First-principles data

crystal & space group & system & theory & remark & result & experiment \\
\hline
MgNi$_{2}$In & P4/mmm, No. 123 & - & DFT-HSE06 & - & C$_{13}$ 104.8 GPa; C$_{33}$ 142.1 GPa; C$_{44}$ 76.78 GPa; Hill-averaged Poisson ratio 0.337; polycrystalline longitudinal sound velocity 4.821 km s⁻¹; S-wave velocity of the polycrystalline material 2.390 km s⁻¹ & - \\
In$_{2}$PbCl$_{6}$ & R3, No. 146 & on the lattice of In2PbBr6 & vdW-DF3-opt2 & - & calculated lowest direct band-gap energy E$_{dir}$ 2.848 eV & - \\
LuZrTi$_{4}$Co$_{6}$ & I4/mmm, No. 139 & - & DFT-r2SCAN & - & magnetization M 0.4 μB per atom & - \\
AgHg$_{2}$GaTe$_{4}$ & I$\bar{4}$2m, No. 121 & -2.4% biaxial strain in the (001) plane & DFT-r2SCAN & - & lowest zone-center optical phonon frequency (negative if imaginary) 20.20 cm^-1 & - \\
Sr2RhAl & R3m & - & r²SCAN+D3(BJ)-ATM+SOC & - & volume per atom 33 Å3/atom & - \\
Ag2CuSiTe4 & I-42m & +2% uniaxial strain along [001] & DFT-PBEsol & - & lowest zone-center optical phonon frequency (negative if imaginary) 47.15 cm^-1 & - \\
YKSe$_{2}$ & P$\bar{3}$m1, No. 164 & on the lattice of YAgSe2 & r²SCANh & - & calculated bandgap 2.7 eV & - \\
NbTiVSi$_{6}$ & Fmm2, No. 42 & - & PET-OMAD-S (machine-learned potential) & - & K$_{0}$ 153 GPa & - \\
HfTiMo6 & Cmmm & - & DFT-r2SCAN & - & EPC constant λ 0.392; electron MFP at 300 K 9.228 nm & - \\
BiSc$_{3}$In$_{2}$N$_{6}$ & P3m1, No. 156 & - & DFT-HSE06 & - & calculated lowest direct band-gap energy E$_{dir}$ 2.292 eV; m$_{h}$* (harmonic average over directions) 0.752 m_0 & - \\
MgSc$_{2}$Al & Fm$\bar{3}$m, No. 225 & - & PET-OMAD-S (machine-learned potential) & - & volume per atom 20 Å3/atom & - \\
ScOBr & Imma, No. 74 & - & BEEF-vdW & - & volume per atom 22 Å3/atom & ScOBr (Pmmn): volume 20.36 Å³/atom (293 K, diffraction) \\
Zr$_{2}$TiCu & P4/mmm, No. 123 & - & DFT (LDA) & - & formation enthalpy -0.1 eV per atom & - \\
V$_{4}$ReCu$_{3}$As$_{4}$ & I4mm, No. 107 & - & PBEsol+DMFT & - & highest long-lived on-site d-electron moment in the paramagnetic (PM) phase 0.251 μB; maximum instantaneous local moment of a d shell 1.843 μB; quasi-particle mass in units of the bare band mass 1.238 & - \\
BeZnSi$_{2}$As$_{4}$ & I$\bar{4}$, No. 82 & - & DFT-r2SCAN & - & m$_{h}$* (harmonic average over directions) 0.223 m_0 & - \\
MgLa$_{4}$Al & P4/mmm, No. 123 & - & BEEF-vdW & doubtful & density of electronic states g(E) within roughly 0.2 eV on either side of the Fermi level 1.389 states/eV per atom & - \\
CdLaAuGa & F-43m & - & MS-PBEl & - & formation enthalpy -0.6 eV per atom & - \\
HgZnSSe & Pmm2 & - & DFT-PBEsol & - & volume per atom 24 Å3/atom & - \\
GaAl$_{7}$N$_{8}$ & Cmmm, No. 65 & -1% biaxial strain in the (001) plane & DFT-PBEsol & - & lowest zone-center optical phonon frequency (negative if imaginary) 181.2 cm^-1; κ$_{l}$,avg (300 K) 37.95 W m-1 K-1; average lattice thermal conductivity of the isotopically pure crystal at 300 K 38.15 W m-1 K-1 & - \\
Sr3Hf3Sb2P4 & P-1 & - & MS0 & doubtful: it includes the strain energy of another functional's geometry & formation enthalpy -1.0 eV per atom & - \\
Na$_{2}$TlPS$_{4}$ & I$\bar{4}$2m, No. 121 & - & DFT-r2SCAN & - & total (electronic + ionic) dielectric constant 18 & - \\
LaIn$_{2}$AuO$_{6}$ & P$\bar{1}$, No. 2 & - & DFT-PBEsol & doubtful & electron effective mass 1.50 m_0 & - \\
BaPdGe$_{3}$ & I4mm, No. 107 & at 0.5 GPa & DFT-PBEsol & - & density of electronic states g(E) within roughly 0.2 eV on either side of the Fermi level 0.379 states/eV per atom & - \\
Nb$_{2}$CoNi$_{3}$Si$_{4}$ & C222, No. 21 & - & PBEsol+SOC & - & magnetization M 0.1 μB per atom & - \\